{"formula": "SrSbAsO6", "sg": "No. 149", "xc": "PBEsol", "photon energy at which the absorption coefficient reaches 10 μm⁻¹ [eV]": 4.143, "optical reflectivity at a wavelength of 589 nm [%]": 11.18, "589 nm refractive index": 2.005, "optical constant k at λ = 589 nm": 0.000, "193 nm refractive index": 1.938, "optical constant k at λ = 193 nm": 0.232}
{"formula": "WFeCo4Al2", "sg": "No. 166", "xc": "AM05", "D(E) averaged from about 0.2 eV below to about 0.2 eV above EF [states/eV per atom]": 0.957, "spin polarization near the Fermi level [%]": -28.70, "highest spin moment of any atom [μ_B]": 2.825}
{"formula": "In2Al2P3Sb", "sg": "No. 160", "xc": "LAK", "remark": "doubtful: it includes the strain energy of another functional's geometry", "heat of formation [eV atom⁻¹]": -0.4}
{"formula": "BaBi2O6", "sg": "No. 162", "xc": "TASK", "remark": "doubtful", "harmonic mean of the directional hole effective masses [m_0]": 2.273}
{"formula": "tetradymite-type Bi2Te2Se", "case": "uniaxial strain ε = -1.5% along [1-100]", "xc": "rVV10", "average volume per atom [Å³/atom]": 34}
{"formula": "Ni2Pt2Al5Si3", "sg": "No. 42", "xc": "PBEsol", "average volume per atom [Å³/atom]": 15}
{"formula": "PbCd2SeTe2", "sg": "No. 156", "case": "1 GPa", "xc": "SCAN+rVV10", "calculated band gap [eV]": 0.6}
{"formula": "PbSb2O6", "sg": "No. 162", "xc": "HSE06@PBE", "calculated direct gap Eg,dir [eV]": 3.479}
{"formula": "GaAl2B2As5", "sg": "No. 160", "xc": "evGW0@r2SCAN", "calculated band gap [eV]": 1.1}
{"formula": "CeVO4", "sg": "No. 15", "case": "in the CeNbO4 lattice", "xc": "PBEsol", "net magnetic moment μ [μB per atom]": 0.2}
{"formula": "TiZrSnS6", "sg": "R-3", "case": "R-3 order with 100% unlike pairs", "xc": "SevenNet-l3i5 (machine-learned potential)", "remark": "doubtful: it includes the strain energy of another functional's geometry", "heat of formation [eV atom⁻¹]": -1.0}
{"formula": "C7H5Br2NO2", "sg": "No. 2", "case": "uniaxial strain ε = +3% along [001]", "xc": "MN12-SX", "calculated direct gap Eg,dir [eV]": 3.841}
{"formula": "InTe-II", "case": "1.5 GPa", "xc": "LDA", "calculated band gap [eV]": 0.0, "expt.": "InTe (tetragonal TlSe-type, I4/mcm) at ambient pressure: band gap 0.4 eV (77 K, scanning tunnelling spectroscopy)"}
{"formula": "Hf2TaSe6", "sg": "No. 148", "xc": "LDA", "D(E) averaged from about 0.2 eV below to about 0.2 eV above EF [states/eV per atom]": 0.414}
{"formula": "Si2CP4", "sg": "No. 41", "xc": "PET-OMat-S (machine-learned potential)", "lowest optical-branch frequency at the BZ center (negative for an imaginary mode) [cm^-1]": 65.32}
{"formula": "quaternary Heusler CrFeCoGe", "xc": "r2SCAN+rVV10", "remark": "without LO-TO splitting", "maximum zone-center phonon frequency (no LO-TO splitting) [cm^-1]": 277}